Task: estimate the DFT (r2SCAN) result for AlCa5 in No. 12.
Answer: plasma frequency ωp 2.41 eV, square root of the mean-square Fermi velocity 3.57 ×10⁵ m/s, λ × ρ0 34.7 ×10⁻¹⁶ Ω m², minimum plasma frequency 1.83 eV, maximum Drude plasma frequency 3.05 eV and figure of merit ρλ along the optimal transport axis 27.3 ×10⁻¹⁶ Ω m²

Q: What does DFT (r2SCAN) give for CoGd2Ge2 in No. 12?
A: The plasma frequency ωp is 2.31 eV, the square root of the mean-square Fermi velocity is 2.77 ×10⁵ m/s, the λ × ρ0 is 28.5 ×10⁻¹⁶ Ω m², the minimum plasma frequency is 1.72 eV, the maximum Drude plasma frequency is 2.90 eV and the figure of merit ρλ along the optimal transport axis is 18.6 ×10⁻¹⁶ Ω m².

Task: estimate the DFT (r2SCAN) result for Zn3Sr5 in No. 123.
Answer: plasma frequency ωp 3.41 eV, square root of the mean-square Fermi velocity 5.00 ×10⁵ m/s, λ × ρ0 24.0 ×10⁻¹⁶ Ω m², minimum plasma frequency 2.65 eV, maximum Drude plasma frequency 3.73 eV and figure of merit ρλ along the optimal transport axis 19.1 ×10⁻¹⁶ Ω m²

Task: estimate the r2SCAN+rVV10 result for ZnRhBa2 in No. 194.
Answer: plasma frequency ωp 1.70 eV, square root of the mean-square Fermi velocity 2.68 ×10⁵ m/s, λ × ρ0 49.8 ×10⁻¹⁶ Ω m², minimum plasma frequency 0.77 eV, maximum Drude plasma frequency 2.01 eV and figure of merit ρλ along the optimal transport axis 36.3 ×10⁻¹⁶ Ω m²

Task: estimate the DFT (r2SCAN) result for GaSr2 in No. 63.
Answer: plasma frequency ωp 1.92 eV, square root of the mean-square Fermi velocity 2.60 ×10⁵ m/s, λ × ρ0 37.0 ×10⁻¹⁶ Ω m², minimum plasma frequency 1.63 eV, maximum Drude plasma frequency 2.10 eV and figure of merit ρλ along the optimal transport axis 31.5 ×10⁻¹⁶ Ω m²

Task: estimate the DFT (r2SCAN) result for Au2PtY8 in No. 12.
Answer: plasma frequency ωp 1.55 eV, square root of the mean-square Fermi velocity 2.01 ×10⁵ m/s, λ × ρ0 43.4 ×10⁻¹⁶ Ω m², minimum plasma frequency 1.38 eV, maximum Drude plasma frequency 1.65 eV and figure of merit ρλ along the optimal transport axis 37.5 ×10⁻¹⁶ Ω m²

Q: What does DFT (r2SCAN) give for Rh3FeSc4 in No. 139?
A: The plasma frequency ωp is 3.30 eV, the square root of the mean-square Fermi velocity is 4.84 ×10⁵ m/s, the λ × ρ0 is 23.6 ×10⁻¹⁶ Ω m², the minimum plasma frequency is 3.21 eV, the maximum Drude plasma frequency is 3.47 eV and the figure of merit ρλ along the optimal transport axis is 22.5 ×10⁻¹⁶ Ω m².

Task: estimate the DFT (r2SCAN) result for AuLa4N2 in No. 63.
Answer: plasma frequency ωp 1.77 eV, square root of the mean-square Fermi velocity 2.13 ×10⁵ m/s, λ × ρ0 36.1 ×10⁻¹⁶ Ω m², minimum plasma frequency 1.16 eV, maximum Drude plasma frequency 2.34 eV and figure of merit ρλ along the optimal transport axis 20.7 ×10⁻¹⁶ Ω m²

Task: estimate the DFT (r2SCAN) result for AuPt2Ba6N in No. 146.
Answer: plasma frequency ωp 1.19 eV, square root of the mean-square Fermi velocity 2.30 ×10⁵ m/s, λ × ρ0 86.5 ×10⁻¹⁶ Ω m², minimum plasma frequency 1.07 eV, maximum Drude plasma frequency 1.40 eV and figure of merit ρλ along the optimal transport axis 68.9 ×10⁻¹⁶ Ω m²

Q: What does DFT (r2SCAN) give for Ir5FeSc6 in No. 71?
A: The plasma frequency ωp is 3.31 eV, the square root of the mean-square Fermi velocity is 5.87 ×10⁵ m/s, the λ × ρ0 is 27.9 ×10⁻¹⁶ Ω m², the minimum plasma frequency is 2.61 eV, the maximum Drude plasma frequency is 3.65 eV and the figure of merit ρλ along the optimal transport axis is 23.1 ×10⁻¹⁶ Ω m².

Task: estimate the DFT (r2SCAN) result for ZnCa2Sr in No. 71.
Answer: plasma frequency ωp 3.20 eV, square root of the mean-square Fermi velocity 4.22 ×10⁵ m/s, λ × ρ0 22.7 ×10⁻¹⁶ Ω m², minimum plasma frequency 2.96 eV, maximum Drude plasma frequency 3.34 eV and figure of merit ρλ along the optimal transport axis 21.2 ×10⁻¹⁶ Ω m²

Q: What does DFT (r2SCAN) give for Fe2Ti2Ba2As4O in No. 139?
A: The plasma frequency ωp is 1.96 eV, the square root of the mean-square Fermi velocity is 3.88 ×10⁵ m/s, the λ × ρ0 is 51.9 ×10⁻¹⁶ Ω m², the minimum plasma frequency is 0.88 eV, the maximum Drude plasma frequency is 2.32 eV and the figure of merit ρλ along the optimal transport axis is 37.1 ×10⁻¹⁶ Ω m².
Experimentally, it has a plasma energy of 2.68 eV (roughly, in the basal plane, at 300 K, from two-Drude fits to optical conductivity, on a single crystal).